* Na-Eu-Cd compound NaEuCd2 [P4/mmm]: PBE density 5.802 g/cm3, mean nearest-neighbour distance 3.306 Å, cell length a 3.861 Å, unit-cell edge length c 7.677 Å, average distance from the Cd site to its 14 nearest neighbors 3.559 Å
* tantalum selenide Ta3Se8 [R-3]: PBE E_form -0.39 eV/atom
* cadmium manganese telluride CdMnTe2 [Cmmm], -1% biaxial strain in the (100) plane: PBE calculated band gap 0.00 eV; vs lab value: unstrained CdMnTe2 (alloy, F-43m): band gap 2.2 eV (293 K, optical absorption edge)
* Ni-Al compound NiAl7 [I4/mmm], +3.6% biaxial strain in the (001) plane: MEAM (force field) average volume per atom 15.7 A^3/atom
* rock salt ScBi: revTPSS C44 20.23 GPa
* molybdenum thallium boride MoTl2B2 [Imm2]: LDA (remark: doubtful: it includes the strain energy of another functional's geometry) E_form 0.65 eV/atom
* TiVSe2Te2, 2D form, +1% biaxial strain in its plane: LDA total magnetic moment per atom 0.17 μB/atom
* potassium tin oxide K4SnO4 [P-1]: PBEsol CBM effective mass 0.45 mₑ
* ordered Hf0.2Zr0.8O2 [I4/mmm]: MACE-MPA-0 (machine-learned potential) E_form -3.49 eV/atom
* rhombohedral perovskite GaLaO3: r2SCAN calculated lowest direct band-gap energy E_dir 4.587 eV; vs lab value: GaLaO3 (orthorhombic perovskite, Pnma): band gap 4.4 eV
* CuSO4 [I-4]: PBE total magnetic moment per atom 0.17 μB/atom
* Pt-Tl-Zn compound Pt2TlZn [P4/mmm]: vdW-DF (remark: doubtful: it includes the strain energy of another functional's geometry) E_form -0.05 eV/atom
* GeSe, sheet: PBEsol calculated band gap 0.87 eV
* hafnium silicide HfSi2 [Fm-3m]: PBEsol density of states within about 0.2 eV of the Fermi energy 0.691 states/eV per atom, mean carrier speed at the Fermi energy 4.619 10⁵ m/s, total-energy difference E − E_Cmcm 865.2 meV/atom
* Fe3TeO6 [R-3]: CHGNet 0.3.0 (machine-learned potential) (remark: not the ground state; doubtful: it relaxed to a cell whose proportions differ from the given one's by over 8%) Hill-averaged shear modulus GH 25.53 GPa, E_VRH 70.96 GPa, C11 145.4 GPa, C12 88.57 GPa, C13 90.55 GPa, C33 133.6 GPa
* ordered Sc0.5In0.5N [Pm], +3% uniaxial strain along [100]: r2SCANh calculated band gap 2.57 eV
* palladium platinum germanide PdPtGe2 [P4mm], started as P4mm: PBEsol average volume per atom 15.6 A^3/atom
* palladium nickel silicide PdNi3Si8 [Cmmm]: PBE density of states within about 0.4 eV of the Fermi energy 0.296 states/eV per atom
* calcium carbide Ca2C [R-3m], on the lattice of Ca2N: PBE+D3(BJ) mean nearest-neighbour distance 2.464 Å, average distance from the C site to its 6 nearest neighbors 2.464 Å
* ordered MoSe0.5Te1.5 [P3m1], -0.8% uniaxial strain along [0001]: PBE0 (remark: doubtful: the step to a band edge, which was taken from another method's bands, may not hold here) calculated lowest direct band-gap energy E_dir 1.921 eV
* HfTi2NiSi4 [Pm], -1% uniaxial strain along [001]: PBEsol density of states within about 0.2 eV of the Fermi energy 0.505 states/eV per atom, E(ε) − E(0) 0.122 meV/atom, axial stress under uniaxial loading (tensile positive) -0.405 GPa
* ordered Hf0.5Ti0.5S2 [P-4m2]: PBEsol E_form -1.18 eV/atom
* Mg6WSeO12 [R-3]: PBEsol frequency of the lowest Γ-point optical mode (negative values denote imaginary frequencies) 131.3 cm-1
* Li-Au compound Li3Au [Fm-3m]: PBE+D4 density of states within about 0.2 eV of the Fermi energy 0.312 states/eV per atom, mean carrier speed at the Fermi energy 7.628 10⁵ m/s, Hill-averaged shear modulus GH 12.08 GPa, E_VRH 32.72 GPa, C11 40.34 GPa, C12 35.93 GPa